tetragonal YbFr₂F₄ [I4/mmm] was studied in r2SCAN meta-GGA, where its net moment equals 0.02 μB per atom.
Cr3H9S2O15 [P1] was studied in r2SCAN+U+rVV10, where its net moment equals 0.00 μB per atom.
NiCo5Te12 [C2/m] was studied in r2SCAN+rVV10, where its net moment equals 0.00 μB per atom.
Within r2SCAN+U, K2Co(SeO4)2·2H2O [P-1] is found to have a net moment of 0.00 μB per atom.
trigonal GaMg₂Y₃ [P3̄m1] was studied in r2SCAN meta-GGA, where its net moment equals 0.00 μB per atom.
Within r2SCAN meta-GGA, tetragonal Rb₂CuFeC₆N₆ [I4/mmm] is found to have a net moment of 0.06 μB per atom.
rhombohedral Co₈MoZr₃ [R3m] was studied in r2SCAN meta-GGA, where its net moment equals 0.96 μB per atom.
orthorhombic Zn₅La₆ [Immm] was studied in r2SCAN meta-GGA, where its net moment equals 0.00 μB per atom.
Within r2SCAN meta-GGA, Pa4PuO10 [R-3m] is found to have a net moment of 0.53 μB per atom.
cubic Hg₃Na₄CsF₁₂ [Im3̄] was studied in r2SCAN meta-GGA, where its net moment equals 0.05 μB per atom.
Within r2SCAN meta-GGA, orthorhombic Sn₃Ti₁₂Sb [Pmmm] is found to have a net moment of 0.84 μB per atom.
monoclinic Rb₃CaP₂O₈ [C2/m] was studied in r2SCAN meta-GGA, where its net moment equals 0.07 μB per atom.
Within r2SCAN+U+rVV10, triclinic ordered Cs₀.₅Na₀.₅FeBr₄ [P1̄] is found to have a net moment of 0.00 μB per atom.
Ni4Pt [Imma] was studied in r2SCAN meta-GGA, where its net moment equals 0.69 μB per atom.
tetragonal MnMg₃₀BiO₃₂ [P4/mmm] was studied in r2SCAN+U, where its net moment equals 0.00 μB per atom.
Sc12TiAl3 [P4/mmm] was studied in r2SCAN meta-GGA, where its net moment equals 0.19 μB per atom.
monoclinic PuLi₄O₄ [C2/m] was studied in r2SCAN meta-GGA, where its net moment equals 0.00 μB per atom.
Within r2SCAN+U, MgFeGe2O6 [C2/c] is found to have a net moment of 0.00 μB per atom.
tetragonal BiSc₃ [I4/mmm] was studied in r2SCAN meta-GGA, where its net moment equals 0.41 μB per atom.
tetragonal Ag₃Sc₅ [P4/mmm] was studied in r2SCAN meta-GGA, where its net moment equals 0.00 μB per atom.
Within r2SCAN meta-GGA, rhombohedral Rh₉CrWV [R3m] is found to have a net moment of 0.14 μB per atom.
Within r2SCAN+rVV10, monoclinic Ni₂TaSe₆ [C2/m] is found to have a net moment of 0.10 μB per atom.
Within r2SCAN meta-GGA, K4Cu3CdF12 [Im-3m] is found to have a net moment of 0.15 μB per atom.
cubic ReZnBa₂O₆ [Fm3̄m] was studied in r2SCAN meta-GGA, where its net moment equals 0.10 μB per atom. Experiment gives it a saturation moment per atom of 0.024 μB (powder, 2 K, SQUID magnetometry).